DFT results

According to r²SCAN, Al4 C5 Hf2 (R-3m) has a bulk modulus of 198 GPa.
At the r²SCAN+U level, Ni1 O3 Th1 (Pnma) shows a largest atomic moment of 1.65 μB, a magnetisation of 0.00 T and a lead of parallel spins over the best other order of -62 meV per magnetic atom.
At the rev-vdW-DF2 level, Bi3 In1 S6 (P2_1/m) shows a formation energy of -0.43 eV per atom.
At the r²SCAN+rVV10 level, Ge shows a bulk modulus of 74 GPa. In the lab, it shows a bulk modulus of 77 GPa (diamond cubic).
At the r²SCAN+rVV10 level, the (100) surface of Ho3O4Cl (Cmcm) shows a surface energy of 1.19 J/m².
According to r²SCAN+rVV10, α-BaZn2As2 (Pnma) has a volume of 22.8 Å³ per atom. As measured, it has a volume of 23.19 Å³/atom (diffraction).
According to r²SCAN, Ru4 Si1 V3 (P4/mmm) has a density of 9.25 g/cm³, an energy above competing phases of -3 meV/atom, a cohesive energy of 5.96 eV/atom and a states at Fermi level of 0.55 per eV per atom.
At the r²SCAN level, CsSrH3 (Pm-3m) (remark: the crystal is unstable) shows an energy to give off H2 of 0.81 eV per molecule.